Simulation summary

Formula  Space group  System  lab value  Functional  Remark  Result
Pd3Cu  Cmmm  -1.6% biaxial strain in the (001) plane  -  PBEsol  -  lattice constant a 5.281 Å; lattice constant b 7.542 Å; lattice constant c 2.753 Å; density 11.59 g/cm³; mean distance to the nearest neighbour 2.641 Å; shortest distance from Cu to its first shell of neighbours 2.641 Å
TiSnS3Se  P3m1  +2.4% biaxial strain in the (0001) plane  -  HSE06  doubtful: the step to a band edge, which was taken from another method's bands, may not hold here  computed band gap 0.83 eV
Mg2GeSiO6  Cc, no. 9  +1.2% isotropic strain within the (010) plane  -  PBEsol  -  lattice constant a 9.629 Å; lattice constant b 8.823 Å; lattice constant c 5.148 Å; density 3.808 g/cm³; mean distance to the nearest neighbour 1.756 Å; shortest distance from Mg to its first shell of neighbours 2.014 Å
potassium magnesium fluoride fluoroperovskite  -  +3.6% isotropic strain within the (001) plane  unstrained KMgF3 (Pm-3m): static permittivity 5.98  PBEsol+D3(BJ)  -  static permittivity 8.0
AlInGa2O6  P-3m1, no. 164  +1% isotropic strain within the (0001) plane  -  PBEsol+D3  doubtful  hole mass (harmonic mean over directions) 1.916 m_e
tin monoselenide  -  two-dimensional crystal, in-plane εxx = εyy = +2%  -  PBEsol  doubtful  longest distance from Sn to its first shell of neighbours 3.202 Å
Ga2PSb  P-4m2, no. 115  +0.5% isotropic strain within the (001) plane  -  PBE+D4  -  volume 24.3 Å³ per atom
La2NiMnS6  Fm-3m  -  -  PBEsol  -  net moment 0.34 μB per atom
CuPt-ordered InGaP2  -  -  band gap 1.85 eV (CuPt-ordered, 298 K, ordered alloy, smallest gap observed)  HSE06@PBE  -  computed smallest direct gap 1.190 eV
MgScSe2I  I-4m2, no. 119  under an applied pressure of 3 GPa  -  r2SCAN  -  computed band gap 2.24 eV
PbGeSi14  P-42m, no. 111  -2% isotropic strain within the (100) plane  -  PBEsol  -  lattice constant c 10.84 Å; density 3.387 g/cm³; mean distance to the nearest neighbour 2.359 Å; shortest distance from Ge to its first shell of neighbours 2.366 Å; longest distance from Ge to its first shell of neighbours 2.366 Å; strain normal to the (100) plane 1.684 %
Ag6BiSbSe6  R3, no. 146  strained +1.5% in shear between [11-20] and [1-100]  -  HSE06@PBE  -  computed smallest direct gap 1.937 eV
Ni2InSn  Fm-3m  -  -  rSCAN  -  energy of formation -0.05 eV per atom
indium monosulfide  P63/mmc, no. 194  starting model isostructural with NiAs  InS (Pnnm): formation enthalpy -138.1 kJ/mol, or -0.7157 eV/atom (298.15 K)  PET-OMat-S (machine-learned potential)  doubtful: it includes the strain energy of another functional's geometry  energy of formation -0.33 eV per atom
BiAlO3  R3m, no. 160  -1.5% isotropic strain within the (0001) plane  -  PBEsol  -  hole mass (harmonic mean over directions) 1.381 m_e; energy relative to the unstrained cell 6.338 meV/atom; mean in-plane stress, positive in tension -5.978 GPa
CdZn3S2Te2  P-4m2, no. 115  -  -  PBE  -  energy of formation -0.55 eV per atom
FeB2N3  R32, no. 155  collinear AFM, moments changing sign from one (10-10) plane to the next  -  PBEsol  -  volume 8.7 Å³ per atom
chalcopyrite silver thiogallate  I-42d, no. 122  -  volume 21.15 Å³/atom (diffraction)  SevenNet-0 (machine-learned potential)  -  volume 22.2 Å³ per atom
Ge3N4  I-43d  -  -  PW91  -  volume 11.9 Å³ per atom
PdNiGeSi  Pm, no. 6  +1.5% isotropic strain within the (001) plane  -  PBE  -  longest distance from Ge to its first shell of neighbours 2.884 Å; strain normal to the (001) plane -1.472 %
NbOI2  C2  -3% uniaxial strain along [001]  -  PBE0@PBE  -  computed smallest direct gap 2.469 eV
vanadium(V) oxide  I4/mmm, no. 139  -  V2O5 (rhombic, Pmmn): density 3.357 g/cm³ (291 K)  PBEsol  -  lattice constant a 4.934 Å; lattice constant c 8.749 Å; density 2.836 g/cm³; mean distance to the nearest neighbour 1.776 Å; shortest distance from V to its first shell of neighbours 1.745 Å; longest distance from V to its first shell of neighbours 1.800 Å
CaF2-type cobalt disilicide  -  -  volume 12.87 Å³/atom (diffraction)  LAK  -  volume 12.7 Å³ per atom
rock-salt magnesium selenide  Fm-3m, no. 225  -  MgSe (zinc blende, F-43m): band gap 4.05 eV (300 K)  PW91  -  computed band gap 1.80 eV
In3PAsSb  P3m1, no. 156  -  -  PBEsol  -  lowest optical phonon at the zone centre (negative if imaginary) 28.24 cm⁻¹
Y2CoAgBi2  R3m, no. 160  -  -  TASK  -  computed band gap 0.54 eV
post-perovskite NaCoF3  -  -  -  PBE  -  density 3.914 g/cm³; mean distance to the nearest neighbour 2.109 Å; lattice constant a 3.061 Å; lattice constant b 10.30 Å; lattice constant c 7.474 Å; mean distance from the Co site to its 6 nearest neighbours 2.062 Å
WMoS2Se2  P3m1  -1% biaxial strain in the (0001) plane  -  PBE+D3(BJ)  -  lowest optical phonon at the zone centre (negative if imaginary) 19.50 cm⁻¹
Cd3ZnSe2Te2  P3m1  -4.5% uniaxial strain along [0001]  -  SevenNet-0 (machine-learned potential)  -  energy relative to the unstrained cell 8.407 meV/atom; uniaxial stress, positive in tension -1.755 GPa
B2 MgAg  Pm-3m, no. 221  cell parameters taken from MgMn  -  r2SCAN  -  density of states within about 0.4 eV of the Fermi level 0.269 states/eV per atom
YLuSc2O6  I-42m, no. 121  -  -  PBE  -  energy of formation -3.33 eV per atom
copper monosulfide  P42/mmc, no. 131  under an applied pressure of 5 GPa  -  PBE  -  change in volume -6.002 %